Calculated properties

formula & space group & functional & formation enthalpy [eV per atom] & experiment \\
\hline
KNbTeO6 & P41 & r2SCAN meta-GGA & -2.04 & - \\
titanium boride TiB2 & P-3m1 & r2SCAN meta-GGA & -0.67 & TiB2 (P6/mmm): formation enthalpy = -323.9 kJ/mol, or -1.119 eV/atom \\
neodymium nickel silicide NdNiSi2 & Cmcm & r2SCAN meta-GGA & -0.85 & - \\
sodium barium cobalt nitride NaBa2CoN3 & P2_1/m & r2SCAN meta-GGA & -0.43 & - \\
ordered In2Te0.5Se2.5 & P2 & r2SCAN+rVV10 & -0.60 & - \\
SbSe2 & C2/m & optB86b-vdW & -0.21 & - \\
rubidium potassium vanadium oxide RbK2VO4 & P2_13 & r2SCAN meta-GGA & -2.37 & - \\
vanadium tungsten oxide V2WO8 & P-3m1 & r2SCAN+U & -2.22 & - \\
PbGa7O9F7 & P2 & r2SCAN+rVV10 & -2.25 & - \\
Y-Co-Ni compound Y2Co3Ni & R-3m & r2SCAN meta-GGA & -0.18 & - \\
tantalum vanadium silicide TaVSi & P-62m & r2SCAN meta-GGA & -0.62 & - \\
magnesium indium telluride Mg5InTe6 & R-3m & r2SCAN meta-GGA & -0.88 & - \\
cubic antiperovskite Sr3GeO & - & r2SCAN+rVV10 & -1.62 & - \\
massicot (PbO) & - & r2SCAN meta-GGA & -1.23 & formation enthalpy = -218.2 kJ/mol (yellow, 298.15 K) \\
gadolinium protactinium oxide GdPaO4 & I4_1/amd & HSE06 hybrid DFT & -3.83 & - \\
SrCaI4 & P212121 & r2SCAN+rVV10 & -1.86 & - \\
K-Rh-Ga-Bi compound KRh8Ga6Bi2 & P4/mmm & r2SCAN meta-GGA & -0.62 & - \\
CuHf4Ge4Se12 & R3m & r2SCAN+D4 & -0.92 & - \\
ZrSiBi & I4/mmm & r2SCAN+rVV10 & -0.46 & - \\
MoTeSe & Pnnm & r2SCAN meta-GGA & -0.52 & - \\
potassium iridium oxide KIrO2 & P6_3/mmc & r2SCAN meta-GGA & -1.12 & - \\
aluminum oxide Al5O8 & P6_3mc & r2SCAN meta-GGA & -3.07 & - \\
calcium aluminum oxide CaAl2O4 & Fd-3m & r2SCAN meta-GGA & -3.18 & CaAl2O4 (P21/c): formation enthalpy = -2326.3 kJ/mol (298.15 K) \\
RbCu9ZnMnSb4S13 & C2 & HSE06 hybrid DFT & -0.45 & - \\
Ge3I4Br2 & P-3m1 & r2SCAN+D4 & -0.38 & - \\
tin tantalum oxide Sn3Ta4O16 & I-43m & HSE06 hybrid DFT & -2.29 & - \\
tantalum lead boride Ta2PbB2 & Pmmn & r2SCAN meta-GGA & -0.49 & - \\
CsSc4O2N3 & P6_3/mmc & r2SCAN+rVV10 & -2.49 & - \\
thorium indium arsenide Th5InAs4 & Cmcm & r2SCAN meta-GGA & -1.33 & - \\
Ra-Ir-Al compound RaIrAl4 & Pmma & r2SCAN meta-GGA & -0.53 & - \\
Ni-In compound NiIn3 & P-3m1 & r2SCAN meta-GGA & -0.14 & - \\
B7AsP6 & R3 & r2SCAN meta-GGA & -0.43 & - \\